DFT results

Calculations on Si8C7Ge (Pm) (-2.4% uniaxial strain along [001]) with r²SCAN yield an a-axis length of 5.563 angstrom, a lattice constant b of 3.143 angstrom, a c-axis length of 10.38 angstrom, a mass per unit volume of 3.537 g/cc, an average nearest-neighbor distance ⟨d$_{NN}$⟩ of 1.890 angstrom and a smallest first-neighbour distance of germanium of 2.169 angstrom.

Calculations on aluminum orthoniobate (Pnc2, #30) (-2.25% (100) biaxial strain) with PBE yield an atomic volume of 10.1 A^3/atom.

With LDA, we obtain for Li1 Mn4 O8 (R$\bar{3}$m, #166) (uniaxially strained by +2% along [0001]) a computed band gap E$_g$ of 0.00 eV.

Calculations on Ga1 N3 Sc2 (P$\bar{3}$m1, #164) (uniaxially strained by -2.4% along [11$\bar{2}$0]) with PBEsol yield a lowest q = 0 optical phonon frequency ν$_{opt}$ (minus sign if imaginary) of 92.07 cm^-1.

Experimentally, unstrained NbO2 (I41/a) has a volume of 11.69 Å³/atom (diffraction). Calculations on niobium(IV) oxide (C2/m, #12) (uniaxially strained by -4.5% along [001]) with PET-OMAD-S (machine-learned potential) (remark: doubtful: it relaxed to a cell whose proportions differ from the given one's by over 8%) yield an atomic volume of 12.8 A^3/atom.

With r²SCAN, we obtain for Mn1 Ni1 (R$\bar{3}$m, #166) (remark: doubtful) a DOS within ~0.2 eV of E$_F$ of 1.538 states/eV per atom and an avg. Fermi velocity v$_F$ of 2.945 10⁵ m/s.

With r2SCAN+rVV10, we obtain for Pb2TiBiO6 (Fm-3m) (at 4 GPa) an atomic volume of 13.6 A^3/atom.

Calculations on LiCrRu2 (Fm-3m) with r²SCAN yield an atomic volume of 12.2 A^3/atom.

Measurements on InGaP2 (phase not stated) find a band gap of 1.83 eV (p-type). Calculations on InGaP2 (P3m1) (+1.6% biaxial strain in the (0001) plane) with HSE06@PBE yield a computed band gap E$_g$ of 1.22 eV.

Calculations on a 2D sheet of Hf1 Pt1 Se2 Te2 (+0.75% in-plane biaxial strain) with PBEsol (remark: doubtful) yield an IP of 4.80 eV.

Calculations on willemite-II trisilicon tetranitride (+3.38% [001]/[110] shear strain) with PET-MAD-S 1.6 (machine-learned potential) yield an E(ε) − E(0) of 7.427 meV/atom and a shear component of the stress tensor of 7.409 GPa.

With PBE, we obtain for Al2 N1 P1 (P3m1, #156) (remark: without LO-TO splitting) a highest optical phonon frequency at Γ of 712 cm^-1.

With revTPSS, we obtain for Al3 Ta1 Ti2 (Pmmm, #47) (+2% (100) biaxial strain) a DOS within ~0.2 eV of E$_F$ of 0.652 states/eV per atom.

Calculations on Mo1 Ti1 (Cmmm, #65) (+1.2% [100]/[010] shear strain) with PBEsol (remark: without LO-TO splitting) yield a highest optical phonon frequency at Γ of 238 cm^-1.

Calculations on Ge2 Nb1 Si2 Ti1 (F222, #22) with r2SCAN+rVV10 (remark: doubtful: it includes the strain energy of another functional's geometry) yield a heat of formation of -0.45 eV/atom.

With LDA, we obtain for C1 Fe1 O2 Sr1 (P4/mmm, #123) (spin-unpolarized) a DOS within ~0.4 eV of E$_F$ of 0.867 states/eV per atom.

With PBEsol, we obtain for AgCuAl2 (P-6m2) (-0.5% biaxial strain in the (0001) plane) (remark: without LO-TO splitting) a highest optical phonon frequency at Γ of 293 cm^-1.

With PET-OMat-S (machine-learned potential), we obtain for Ag3 Cu2 Ni1 Sn2 (Pm, #6) (-2.25% (001) biaxial strain) an atomic volume of 16.5 A^3/atom.

Experiment gives NiWO4 (P2/c) an optical gap of 3.0 eV (from a Tauc plot that assumes an indirect gap, at room temperature, by optical absorption, on a platelet of compacted powder). With HSE06, we obtain for nickel tungsten oxide (P2/c, #13) (uniaxially strained by -2.4% along [001]) a computed band gap E$_g$ of 3.41 eV.

With r²SCAN, we obtain for Al3 In1 N4 (Cm, #8) (uniaxially strained by -0.75% along [010]) an a-axis length of 11.79 angstrom, a lattice constant b of 3.178 angstrom, a c-axis length of 5.587 angstrom, a mass per unit volume of 4.518 g/cc, an average nearest-neighbor distance ⟨d$_{NN}$⟩ of 1.914 angstrom and a smallest first-neighbour distance of indium of 2.080 angstrom.

With PBE, we obtain for cotunnite (PbCl2) (Pnma) (remark: doubtful) an electron band mass of 0.87 m0.

With rSCAN, we obtain for Ge1 Ti1 (P6$_3$/mmc, #194) (remark: doubtful) an avg. Fermi velocity v$_F$ of 3.102 10⁵ m/s.

With PBE, we obtain for B2 Ru5 Ta3 (P4/mbm, #127) (-3.6% axial strain along [110] at fixed cross-section) an average nearest-neighbor distance ⟨d$_{NN}$⟩ of 2.310 angstrom, a smallest first-neighbour distance of boron of 2.159 angstrom and a distance from B to its farthest first-shell neighbor of 2.203 angstrom.

Calculations on Ga2PSb (P-4m2) with PET-OMat-S (machine-learned potential) yield a polycrystalline shear modulus in the Voigt-Reuss-Hill approximation of 36.27 GPa, a polycrystalline Young's modulus (Hill) of 89.46 GPa, an elastic stiffness constant C$_{11}$ of 115.5 GPa, an elastic stiffness constant C$_{12}$ of 17.14 GPa, an elastic stiffness constant C$_{13}$ of 36.80 GPa and an elastic stiffness constant C$_{33}$ of 90.55 GPa.